Computed values

At the r2SCAN level, hexagonal PtPdSi (space group P-62m) shows a formation energy per atom of -0.7 eV/atom. At the LDA level, monoclinic NiIrGeSi (space group Pm) shows an electronic density of states near the Fermi level (within about 0.2 eV) of 0.268 states/eV per atom. At the r2SCAN level, cubic GaZnAu (space group F-43m) shows a formation energy per atom of -0.2 eV/atom. According to PBEsol, orthorhombic ScKSTe (space group Pmm2) has an average volume per atom of 36 Å³ per atom. At the LDA (VWN) level, monoclinic ReMnS$_{4}$ (space group P2/m) shows a total magnetic moment per atom of 0.1 μB/atom. At the vdW-DF-cx level, tetragonal CoIrNb$_{2}$ (space group P4/mmm) shows an electronic density of states near the Fermi level (within about 0.4 eV) of 1.016 states/eV per atom. According to PBEsol, tetragonal CuCs$_{2}$SbF$_{6}$ (space group P4/mmm) (pressure: 2.5 GPa) has a cell length a of 4.382 Å, a length of lattice vector c of 9.058 Å, a D$_{calc}$ of 5.396 g/cm3, a mean distance to the closest neighbouring atom of 2.321 Å, a minimum first-shell coordination distance d$_{min}$ of Cu of 2.191 Å and a longest center-to-vertex distance in the Cu coordination polyhedron of 2.191 Å. At the PBEsol level, rhombohedral Hf$_{8}$O$_{13}$ (space group R-3) (ε$_{biax}$ = -0.8% in the (10-10) plane) (remark: doubtful) shows a m$_{h}$* (harmonic average over directions) of 0.651 m₀. At the PBEsol level, hexagonal ordered Ge$_{0.75}$Sn$_{0.25}$ (space group P6$_{3}$mc) shows an average volume per atom of 26 Å³ per atom. At the EAM (force field) level, rhombohedral AlAg (space group R-3m) (relaxed from R-3m) shows an average volume per atom of 17 Å³ per atom. In the lab, AlAg (R-3m) shows a volume of 17.18 Å³/atom (diffraction). According to LDA, orthorhombic Ga$_{2}$B$_{2}$N$_{3}$P (space group Pmm2) (pressure: 2 GPa) has an electronic density of states near the Fermi level (within about 0.2 eV) of 0.186 states/eV per atom. At the PBEsol level, monoclinic CrTi$_{3}$CN$_{3}$ (space group Cm) shows an electronic density of states near the Fermi level (within about 0.2 eV) of 0.272 states/eV per atom, a spin polarisation near the Fermi level of -53.45 % and a maximum site-projected spin moment of 1.542 Bohr magnetons. According to GFN1-xTB (tight binding), hexagonal-diamond Ge (space group P63/mmc) has an average volume per atom of 24 Å³ per atom. When Ge (Fd-3m) is measured, the volume is 22.64 Å³/atom (298 K, diffraction). At the PBE+rVV10L level, cubic FeLaO$_{3}$ (space group Pm-3m) shows a total magnetic moment per atom of 0.5 μB/atom. Experimentally, FeLaO3 (orthorhombic perovskite, Pnma) has a saturation moment per atom of 0.0088 μB (single crystal, in a saturating field, weak ferromagnetic moment of canted antiferromagnet, bulk). At the TASK level, rhombohedral AlGaO$_{3}$ (space group R3m) (ε$_{biax}$ = +0.8% in the (11-20) plane) shows a m$_{h}$* (harmonic average over directions) of 0.782 m₀. At the PBE level, tetragonal RbCs$_{2}$F$_{3}$ (space group I4/mmm) shows a formation energy per atom of -2.6 eV/atom.